We ran rVV10 on Ni$_{3}$Sb (I4/mmm, #139) and found that its average DOS within approximately ±0.2 eV of the Fermi level is 0.739 states/eV per atom and its average electron speed at the Fermi level is 3.995 10⁵ m/s.
We ran SevenNet-0 (machine-learned potential) on Ag$_{7}$Pb$_{3}$ (C2/m, #12) and found that its V/N is 21.7 Å³/atom.
We ran DFT (LDA) on Fe4IrRhSi2 (P-4m2) and found that its average DOS within approximately ±0.2 eV of the Fermi level is 0.583 states/eV per atom, its DOS spin polarization near E$_{F}$ is -30.30 %, its largest on-site spin moment is 2.693 Bohr magnetons and its element-resolved orbital moment for the most magnetic element is 0.044 Bohr magnetons.
We ran GAM on La2Mn3ZnSi4 (P-4m2) (spins ferromagnetic) and found that its magnetic moment per atom is 0.94 Bohr magnetons per atom.
We ran DFT (r2SCAN) on Sc$_{2}$Zn$_{3}$Si (Fmmm, #69) and found that its average DOS within approximately ±0.4 eV of the Fermi level is 0.511 states/eV per atom.
When Fe$_{8}$Ag (I4/mmm, #139) ((001)-plane biaxial strain: -3.6%) is calculated with DFT-PBEsol, the lattice strain perpendicular to the (001) planes is 5.720 %.
We ran DFT (r2SCAN) on Mg$_{3}$STe$_{2}$ (P3m1, #156) and found that its V/N is 29.7 Å³/atom.
When IrGe (C2/m, #12) is calculated with SevenNet-l3i5 (machine-learned potential), the heat of formation is -0.26 eV/atom. As measured, IrGe (Pnma) has a formation enthalpy of -66.21 kJ/mol (direct synthesis calorimetry).